Calculated properties

We ran DFT-PBEsol on BaSrFeBiO6 [F-43m] (+2.4% biaxial strain in the (001) plane) (remark: not the ground state) and found that its net moment is 0.30 μB per atom.

When Ge3Hf2SnO9 [P3m1, trigonal] is calculated with MACE-MPA-0 (machine-learned potential), the elastic constant C44 is 32.80 GPa, the Poisson's ratio (Hill average) is 0.324, the longitudinal speed of sound in a polycrystal is 5.073 km/s, the transverse speed of sound in a polycrystal is 2.591 km/s and the elastic Debye temperature is 355.1 K.

In experiments on Hf (P63/mmc), a = 3.206, c = 5.087 Å (α, hcp, 298 K) and the density is 13.3 g/cm³ (hcp (A3 type), 293 K, X-ray density). When hcp hafnium [P63/mmc, hexagonal] is calculated with DFT-PBEsol, the lattice constant a is 3.157 Å, the lattice constant c is 4.993 Å, the density is 13.76 g/cm³ and the mean distance to the nearest neighbour is 3.091 Å.

When Cd2SSe [P4/mmm, tetragonal] (uniaxially strained by +1.6% along [001]) is calculated with r²SCAN+D4, the lowest optical phonon at the zone centre (negative if imaginary) is 41.83 cm⁻¹.

We ran PET-OMat-S (machine-learned potential) on alpha-bismuth (biaxially strained by -0.5% in the (0001) plane) and found that its energy relative to the unstrained cell is 0.354 meV/atom and its mean in-plane stress, positive in tension is -0.309 GPa.

When Au2WS4 [P-42m] (-1.5% uniaxial strain along [110]) is calculated with PBE+D3(BJ) (remark: without LO-TO splitting), the top optical phonon is 424 cm⁻¹.

We ran DFT-PBE on TaSiC2 [P3m1] and found that its density of states within about 0.4 eV of the Fermi level is 0.189 states/eV per atom.

We ran DFT (r2SCAN) on GeSi3O8 [Immm, orthorhombic] (biaxially strained by +3% in the (010) plane) and found that its mean electron mass is 0.39 electron masses.

We ran DFT-PBEsol on YH2Cl [P6/mmm, hexagonal] and found that its volume is 16.2 Å³ per atom.

In experiments on ZrOS (P213), the volume is 15.40 Å³/atom (diffraction). When PbFCl-type zirconium oxysulfide is calculated with DFT (r2SCAN), the volume is 13.8 Å³ per atom.

We ran DFT (r2SCAN) on tetragonal lead titanate (-3.6% (110) biaxial strain, out-of-plane dimension fixed) and found that its hole mass (harmonic mean over directions) is 0.462 m_e, its energy relative to the unstrained cell is 26.65 meV/atom and its mean in-plane stress, positive in tension is -9.875 GPa.

We ran DFT-PBE on HfSiSe4 [P-4m2] and found that its lowest optical phonon at the zone centre (negative if imaginary) is 44.51 cm⁻¹.

When Ag3BiS3 [R3c] is calculated with HSE06@PBE, the calculated smallest direct gap is 2.221 eV.

We ran MACE-MPA-0 (machine-learned potential) on In2TeS [P4/mmm, tetragonal] and found that its volume is 24.7 Å³ per atom.

Experiment gives unstrained LiTaO3 (R3c) a band gap of 4.6 eV. When ferroelectric LiTaO3 [R3c] (+2.25% biaxial strain in the (0001) plane, other dimensions held) is calculated with r²SCAN0, the calculated band gap is 6.22 eV.

When PbSbO3 [Pm-3m] is calculated with DFT (r2SCAN), the density of states within about 0.2 eV of the Fermi level is 0.143 states/eV per atom.

We ran DFT-PBEsol on MoRu [P4/mmm, tetragonal] and found that its mean distance to the nearest neighbour is 2.719 Å, its lattice constant a is 2.746 Å, its lattice constant c is 3.806 Å and its mean distance from the Mo site to its 12 nearest neighbours is 2.728 Å.

As measured, SnSb (Fm-3m) has a volume of 28.79 Å³/atom (diffraction). We ran PET-OMAD-S (machine-learned potential) on tin antimonide (SnSb) [P4/mmm, tetragonal] and found that its volume is 28.3 Å³ per atom.

We ran DFT-PBEsol on Ge5Si3 [P3m1] (+2.4% uniaxial strain along [1-100]) and found that its lowest optical phonon at the zone centre (negative if imaginary) is 50.15 cm⁻¹.

We ran DFT-PBEsol on Ga4PAs3 [Pmm2] and found that its energy of formation is -0.33 eV per atom.

In experiments on unstrained RbCl (Fm-3m), the volume is 35.63 Å³/atom (diffraction). When rocksalt rubidium chloride [Fm-3m, cubic] (biaxially strained by -1.5% in the (001) plane) is calculated with DFT-PBE, the volume is 36.6 Å³ per atom.

We ran DFT (LDA) on BaCaHfTiO6 [I-4, tetragonal] (-4.5% (001) biaxial strain, out-of-plane dimension fixed) and found that its calculated smallest direct gap is 3.171 eV.

When RuSi (P213) is measured, the band gap is 0.31 eV (activated resistivity). When FeSi-type ruthenium monosilicide [P213, cubic] is calculated with GW (G₀W₀@PBE) (remark: doubtful: the step to a band edge, which was taken from another method's bands, may not hold here), the calculated band gap is 0.35 eV.

When GaInO3 [R-3] is calculated with SevenNet-0 (machine-learned potential), the energy of formation is -1.70 eV per atom.

We ran rev-vdW-DF2 on Sc3AlN4 [P21/m, monoclinic] and found that its calculated band gap is 0.28 eV.

When Mg2CdZn3Te6 [P3m1, trigonal] is calculated with DFT-PBEsol, the volume is 30.8 Å³ per atom.

We ran DFT (LDA) on Cd3Sn2MgO6 [P4mm] (at 1.5 GPa) (remark: doubtful) and found that its density of states within about 0.4 eV of the Fermi level is 0.075 states/eV per atom.

We ran DFT-PBE on CV2 [P-3m1, trigonal] (remark: without LO-TO splitting) and found that its top optical phonon is 674 cm⁻¹.

When Zn2AsBr [R3m, rhombohedral] (+1.5% shear, axes [0001] and [1-100]) is calculated with DFT (LDA), the lowest optical phonon at the zone centre (negative if imaginary) is 39.80 cm⁻¹.

As measured, AlP (F-43m) has a density of 2.42 g/cm³ and a = 5.451 Å (cubic). When zincblende aluminum phosphide [F-43m, cubic] is calculated with DFT-PBEsol, the density is 2.345 g/cm³, the mean distance to the nearest neighbour is 2.371 Å, the lattice constant a is 5.476 Å and the shortest distance from Al to another atom is 2.371 Å.

When Zn8S7Se [P3m1] (+2% uniaxial strain along [0001]) is calculated with DFT (LDA), the mean transverse strain is -0.504 %.

When Mo4S5SeTe2 [Cm, monoclinic] is calculated with SCAN, the mean electron mass is 0.64 electron masses.